DFT results

intermetallic SrInPb [Pnma, No. 62] by MACE-MPA-0 (machine-learned potential) => atomic volume 33.1 Å3/atom
Sc2AlBiO6 [R3], +2% biaxial strain in the (0001) plane by DFT-PBEsol => atomic volume 11.7 Å3/atom
C40 vanadium disilicide [P6422, No. 181], -4.5% uniaxial strain along [11-20] by DFT-PBE => atomic volume 12.4 Å3/atom [measured: unstrained VSi2 (P6422): volume 12.82 Å³/atom (diffraction)]
La2ScAlSe6 [P4/mmm] by DFT-PBEsol => atomic volume 24.4 Å3/atom
BiVO4 (bismuth vanadate) [I-4m2, No. 119], at 5 GPa by DFT-PBE => atomic volume 14.1 Å3/atom [measured: BiVO4 (Pbcn) at ambient pressure: volume 13.51 Å³/atom (diffraction)]
hcp titanium, +2.25% uniaxial strain along [0001] by EAM (force field) => atomic volume 17.8 Å3/atom [measured: unstrained Ti (P63/mmc): volume 17.66 Å³/atom (diffraction)]
intermetallic ZrVMnOs [F-43m, No. 216] by SevenNet-0 (machine-learned potential) => atomic volume 15.3 Å3/atom
HgZnSTe [P3m1, No. 156] by DFT-PBEsol => atomic volume 26.5 Å3/atom
Ge2SiN4 [I-42d], +3% uniaxial strain along [100] by DFT-PBE => atomic volume 11.0 Å3/atom
wurtzite aluminum antimonide, +2% biaxial strain in the (10-10) plane by DFT-PBEsol => atomic volume 29.9 Å3/atom [measured: unstrained AlSb (F-43m): volume 28.86 Å³/atom (diffraction)]
Fe2CoNi3B6 [Amm2] by SevenNet-0 (machine-learned potential) => atomic volume 8.0 Å3/atom
BaCO3 (barium carbonate) [R32, No. 155] by DFT-PBEsol => atomic volume 16.9 Å3/atom [measured: BaCO3 (Pnma): volume 15.23 Å³/atom (diffraction)]
Pb4S3Se [Cmmm, No. 65], +3% biaxial strain in the (001) plane by PET-OMat-S (machine-learned potential) => atomic volume 28.8 Å3/atom
zirconium molybdenum nitride (ZrMoN2) [P-6m2, No. 187] by DFT-PBEsol => atomic volume 12.5 Å3/atom
Pb2ZrTiO6 (PZT 50/50) [P4/mmm, No. 123], at 6 GPa by DFT (LDA) => atomic volume 12.5 Å3/atom
TiF2Br2 [Cmmm, No. 65], -1% biaxial strain in the (010) plane by PBE+D3(BJ) => atomic volume 24.0 Å3/atom